compound  space group  case  theory  remark  result  measured
Ga2TiMg  P4/mmm, #123  -  DFT (r2SCAN)  without LO-TO splitting  highest optical phonon frequency at Γ 328 cm⁻¹  -
PbAlRe  I4mm, #107  -  r²SCANh  -  cell volume per atom 17.4 Å³ per atom  -
L21 AlPd2Zr  -  biaxial ε∥ = +3%, (001) plane  PBEsol+SOC  -  average DOS within approximately ±0.2 eV of the Fermi level 0.703 states/eV per atom; average Fermi velocity 3.644 10⁵ m/s  -
TaKN2  I-42d, #122  -  hybrid DFT (HSE06)  -  calculated energy gap 3.69 eV  TaKN2 (Pbca): band gap 2.5 eV (powder, diffuse reflectance)
ScYCS  R3m, #160  -  DFT (PBEsol)  -  average DOS within approximately ±0.2 eV of the Fermi level 0.076 states/eV per atom; G_Hill 83.69 GPa; aggregate Young's modulus Y (VRH) 203.9 GPa; elastic modulus C11 229.1 GPa; elastic modulus C12 69.83 GPa; elastic modulus C13 65.57 GPa  -
Ti2WHfSi4  Pmm2, #25  -  optB88-vdW  -  calculated energy gap 0.00 eV  -
Mo2SrBaO8  Pm, #6  -  hybrid DFT (HSE06)  -  density ρ 4.498 g cm⁻³; mean nearest-neighbour distance 1.879 angstrom; length of lattice vector a 4.596 angstrom; b-axis length 5.855 angstrom; unit-cell parameter c 7.497 angstrom; β angle of the conventional unit cell 94.42 degrees  -
Co2Sn2Ge  P-3m1  on the lattice of Co2Al2Ge  hybrid DFT (HSE06)  -  lowest optical phonon frequency at Γ (imaginary shown as negative) 157.3 cm⁻¹  -
C3Si5  I-42m, #121  -  mBJ  -  calculated energy gap 0.94 eV  -
BaPdO3  P6322  -  DFT (r2SCAN)  doubtful  average electron effective mass 2.00 m0  -
CuNiSr2Sb2  P-6m2, #187  -  DFT (PBEsol)  -  K0 59 GPa  -
NaKO6At2  R3, #146  -  PBEsol0  -  calculated energy gap 3.15 eV  -
Zn3HgCd3Se7  R3m, #160  -  hybrid DFT (HSE06)  -  calculated energy gap 1.06 eV  -
CoLaSi  I4_1md, #109  lattice fixed to that of LaPdSi  rev-vdW-DF2  -  calculated energy gap 0.00 eV  -
α-tin monosulfide  Pnma, #62  biaxial ε∥ = +1.5%, (001) plane  HISS  -  lowest optical phonon frequency at Γ (imaginary shown as negative) 38.34 cm⁻¹  -
Pd2Sn2SeS5  Cm  -  r²SCAN+rVV10  -  heat of formation -0.47 eV atom⁻¹  -